Computed values

crystal; space group; case; experiment; theory; result
ordered SrHf0.5Ti0.5O3; Amm2, no. 38; under biaxial strain of +1% in the (001) plane; -; SevenNet-0 (machine-learned potential); volume 13.6 Å^3/atom
ordered Mg0.25Zn0.75O; Pmm2, no. 25; -; Mg0.25Zn0.75O (alloy, P63mc): band gap = 3.83 eV (film, optical absorption); DFT-HSE06; computed band gap 2.83 eV
N8 Si6 Sr1; Imm2, no. 44; under uniaxial strain of -4.5% in the [001] direction, other dimensions fixed; -; DFT-r2SCAN; computed Eg (direct) 4.217 eV
Cu1 In4; I4/mmm, no. 139; +1% strain applied along the [001] axis; -; DFT-PBE; "density of electronic states g(E) within roughly 0.2 eV on either side of the Fermi level 0.409 states/eV per atom; axial stress under uniaxial loading (tensile positive) 0.134 GPa"
Br1 Cd1 I2 K1; P4/mmm, no. 123; -; -; AM05; computed band gap 0.00 eV
zinc-blende GaAs; F-43m; +3% biaxial strain in the (001) plane; -; DFT-r2SCAN; lowest optical-branch frequency at the BZ center (negative for an imaginary mode) 253.0 cm^-1
S1 Se1 Sn1; -; isolated sheet; -; DFT-PBE; formation energy per atom -0.30 eV atom⁻¹
In1 Te2; P-3m1, no. 164; -; -; DFT-PBE; "cell length a 4.383 Å; c-axis lattice parameter 5.554 Å; ρ 6.649 g/cm3; average nearest-neighbor distance 3.023 Å; distance from indium to the closest atom in its first coordination shell 3.023 Å; maximum distance from In to its first-shell neighbors 3.023 Å"